Simulation summary

1. Mn<sub>4</sub>HgO<sub>8</sub> (manganese mercury oxide) [No. 12]: RPBE maximum spin magnetic moment on a single atom 2.719 Bohr magnetons
2. Sn<sub>3</sub>N<sub>4</sub> (tin nitride) [No. 220]: HSE06@PBE computed bandgap energy 0.64 eV [observed: Sn3N4 (Fd-3m): band gap = 1.6 eV (powder, soft X-ray absorption and emission spectroscopy)]
3. geikielite (MgO<sub>3</sub>Ti), +1% equibiaxial strain in (0001): PBE volume 10.7 Å3/atom [observed: unstrained MgO3Ti (R-3): volume = 10.25 Å³/atom (diffraction)]
4. Nb-Zn compound NbZn<sub>3</sub> [No. 221], lattice fixed to that of VZn<sub>3</sub>: SevenNet-0 (machine-learned potential) compression modulus 191 GPa